{"compound": "1T-NbS2", "system": "Cu on the Nb site (CuNb), 1 in 9", "method": "DFT (r2SCAN)", "D(E) averaged from about 0.4 eV below to about 0.4 eV above EF [states/eV per atom]": 0.403}
{"compound": "Ti3Cu4In", "space_group": "P4/mmm", "system": "neutral In vacancy, 32-atom cell", "method": "DFT (r2SCAN)", "average displacement of first-nearest-neighbor atoms away from the defect site [Å]": -0.151, "greatest distance moved by any host atom [Å]": 0.270}
{"compound": "Sn4GeC3", "space_group": "P-43m, no. 215", "method": "AM05", "theoretical VBM–CBM gap [eV]": 0.0}
{"compound": "γ-AlTi", "space_group": "P4/mmm, no. 123", "system": "Mg on the Al site (MgAl), 25% Mg", "method": "SCAN", "D(E) averaged from about 0.4 eV below to about 0.4 eV above EF [states/eV per atom]": 0.870}
{"compound": "Bi2In2Ca", "space_group": "P63/mmc, no. 194", "system": "(10-10)-oriented surface, 8.0 Å film", "method": "DFT (LDA)", "remark": "doubtful: it includes the strain energy of another functional's geometry", "surface energy γ [J/m²]": 0.7}
{"compound": "AgBS2", "space_group": "R3c, no. 161", "system": "Sb on the S site (SbS) (4-fold site), 1 in 12", "method": "hybrid DFT (HSE06)", "theoretical maximum gap around the Fermi energy [eV]": 1.642, "theoretical HOMO-LUMO gap [eV]": 0.000}
{"compound": "Li4OBr2", "space_group": "I4/mmm, no. 139", "system": "(100)-oriented surface, 3.9 Å film", "method": "HSE12s", "electron affinity χ [eV]": 1.6}
{"compound": "SnAlNb6", "space_group": "Pm-3, no. 200", "method": "AM05", "remark": "doubtful: it includes the strain energy of another functional's geometry", "heat of formation [eV atom⁻¹]": -0.2}
{"compound": "ZnTi4Ge7", "space_group": "I-4m2, no. 119", "system": "neutral Ge on the Ti site (GeTi) (10-fold site), 48-atom cell, from the pure elements", "method": "DFT (r2SCAN)", "formation energy E_f [eV]": 4.1}
{"compound": "Cd2Pb3S5", "space_group": "C2/m, no. 12", "system": "neutral Cd on the Pb site (CdPb) (site 2 of 2), 30-atom cell, from the pure elements", "method": "DFT (r2SCAN)", "formation energy E_f [eV]": 0.0}
{"compound": "VCo2Ga3", "space_group": "P4/mmm", "system": "(110) surface, 3.9 Å film", "method": "DFT (r2SCAN)", "surface energy γ [J/m²]": 1.7}
{"compound": "Al4CuCoTi2", "space_group": "R-3m, no. 166", "method": "rev-vdW-DF2", "D(E) averaged from about 0.4 eV below to about 0.4 eV above EF [states/eV per atom]": 0.829}
{"compound": "Si2Te2I", "space_group": "P-1, no. 2", "method": "HSE06+D3", "remark": "doubtful: the cells may differ in a second way, such as a distortion that only some of them made, so their differences needn't come from the stated change", "theoretical lowest direct band-gap energy E_dir [eV]": 2.489}
{"compound": "ZrSe2", "space_group": "P-6m2, no. 187", "system": "freestanding sheet, 1 layer", "method": "HSE03", "theoretical lowest direct band-gap energy E_dir [eV]": 1.695, "experimental value": "bulk ZrSe2 (P-3m1): smallest direct gap = 1.61 eV"}
{"compound": "Pd6Ca2Si", "space_group": "R-3m, no. 166", "system": "(0001)-oriented surface, 15.1 Å film", "method": "mBEEF", "D(E) averaged from about 0.2 eV below to about 0.2 eV above EF [states/eV per atom]": 0.331}
{"compound": "ZnSe", "space_group": "C222, no. 21", "method": "DFT (r2SCAN)", "cell parameter a [Å]": 3.966, "unit-cell edge length b [Å]": 6.866, "unit cell dimension c [Å]": 9.085, "ρ_calc [g/cm3]": 5.813, "average nearest-neighbor distance [Å]": 2.495, "mean Se–neighbor distance (4 nearest neighbors) [Å]": 2.495, "experimental value": "ZnSe (cubic, F-43m): density = 5.266 g/cm³ (300 K)"}
{"compound": "La4Cu2O", "space_group": "I4/mmm", "system": "(100) surface, 9.8 Å film", "method": "r²SCAN+rVV10", "surface energy γ [J/m²]": 1.0}
{"compound": "CuY2Mg3", "space_group": "R-3m, no. 166", "system": "neutral Y vacancy (VY), 24-atom cell", "method": "SOGGA11", "D(E) averaged from about 0.4 eV below to about 0.4 eV above EF [states/eV per atom]": 0.945}
{"compound": "ScZn2", "space_group": "P63/mmc", "system": "Mg substituting for Zn (6-fold site), 1 in 24", "method": "hybrid DFT (HSE06)", "D(E) averaged from about 0.4 eV below to about 0.4 eV above EF [states/eV per atom]": 0.584}
{"compound": "Al2Ga3BAs6", "space_group": "C2, no. 5", "method": "PET-MAD-S 1.6 (machine-learned potential)", "heat of formation [eV atom⁻¹]": -0.4}
{"compound": "Ga4In2P3Sb3", "space_group": "P3m1, no. 156", "system": "neutral P vacancy (VP) (next to 1 Ga and 3 In), 48-atom cell", "method": "HISS", "theoretical HOMO-LUMO gap [eV]": 0.000}
{"compound": "TiSr3O5", "space_group": "I4/mcm, no. 140", "system": "Rb on the Sr site (RbSr) (10-fold site), 1 in 12", "method": "SevenNet-l3i5 (machine-learned potential)", "energy of substitution [eV]": 2.8}
{"compound": "HfTiV2Se8", "space_group": "C2/m", "system": "sheet, 1 layer", "method": "r²SCAN+D3(BJ)", "theoretical VBM–CBM gap [eV]": 0.0}
{"compound": "Ru4Ni3PtAl8", "space_group": "I4/mmm", "method": "DFT (r2SCAN)", "D(E) averaged from about 0.4 eV below to about 0.4 eV above EF [states/eV per atom]": 0.229, "RuPtAl2–RuNiAl2 mixing energy (P4/mmm endmembers as reference) [meV per atom]": -1.244}
{"compound": "Ni3CoGe4", "space_group": "Pm, no. 6", "system": "neutral Ge vacancy (VGe) (site 3 of 4), 32-atom cell", "method": "DFT (r2SCAN)", "average displacement of first-nearest-neighbor atoms away from the defect site [Å]": -0.003, "greatest distance moved by any host atom [Å]": 0.124}
{"compound": "Cu2GeS2Se", "space_group": "Imm2", "method": "DFT-PBEsol", "K0 [GPa]": 81}
{"compound": "AuCsC2", "space_group": "P4/mmm, no. 123", "system": "(110)-oriented surface, 16.7 Å film", "method": "hybrid DFT (HSE06)", "valence band maximum below the vacuum level [eV]": 5.1}
{"compound": "CuAl2-type NiTa2", "system": "Li on the Ni site (LiNi), 12.5% Li", "method": "hybrid DFT (HSE06)", "D(E) averaged from about 0.4 eV below to about 0.4 eV above EF [states/eV per atom]": 0.701}
{"compound": "AuAg4", "space_group": "I4/m", "system": "(110) surface, 9.1 Å film", "method": "DFT-PBEsol", "surface energy γ [J/m²]": 1.2}
{"compound": "Ag3Pt2", "system": "thin (110)-oriented layer, about 9 Å thick ({210} on the underlying cubic axes), with Au for the outermost Ag", "method": "hybrid DFT (HSE06)", "work function [eV]": 5.0}
{"compound": "Hf2InTe4", "space_group": "P2/m", "system": "Ti substituting for Hf (site 1 of 2), 1 in 8", "method": "PET-OMAD-S (machine-learned potential)", "energy of substitution [eV]": 0.3}
{"compound": "MgAuIn", "space_group": "F-43m", "system": "Sn substituting for In, 1 in 16", "method": "optB88-vdW", "remark": "doubtful: it includes the strain energy of another functional's geometry", "energy of substitution [eV]": -0.2}